DFT results

Within MS1, double perovskite Ba2FeWO6 (Fm-3m) is found to have a density of states within about 0.4 eV of the Fermi level of 0.263 states/eV per atom, a spin polarisation near the Fermi level of -99.84 % and a largest spin moment on one atom of 3.802 μB. In experiments on Ba2FeWO6 (I4/m), the ordered moment is 3.49 μB (for Fe, 10 K, neutron powder diffraction).

Within r²SCAN+rVV10, Pb3 Ru2 Sn1 (Fmm2) is found to have a density of states within about 0.4 eV of the Fermi level of 0.743 states/eV per atom and an energy of mixing from RuSn2 and RuPb2 in the I4/mcm structure of 13.45 meV/atom.

The point defect Mg_Sc in B2 Ir3 Sc1 (P6/mmm) (11.1% Mg) was studied in DFT (PBEsol) (remark: doubtful: the cells may differ in a second way, such as a distortion that only some of them made, so their differences needn't come from the stated change), where its density of states within about 0.4 eV of the Fermi level equals 0.342 states/eV per atom.

The point defect Pd_Pt in Pt1 Zn7 (Fm-3m) (25% Pd) was studied in DFT (r2SCAN), where its density of states within about 0.4 eV of the Fermi level equals 0.228 states/eV per atom.

Rh4 V1 W1 (P2/m) was studied in HISS+SOC, where its density of states within about 0.4 eV of the Fermi level equals 0.539 states/eV per atom.

Si substituting for C in Nb3Mo3CN5 (P3m1) (1 in 4) was studied in r²SCAN+D3(BJ)-ATM+SOC, where its density of states within about 0.4 eV of the Fermi level equals 0.433 states/eV per atom.

Within HSE12s, Ge7 Si2 Sn3 (C2) is found to have a density of states within about 0.4 eV of the Fermi level of 0.021 states/eV per atom.

Within vdW-DF3-opt1, the point defect Co_Ni in Ni1 Ru5 (R32) (1 in 4) is found to have a density of states within about 0.4 eV of the Fermi level of 0.988 states/eV per atom.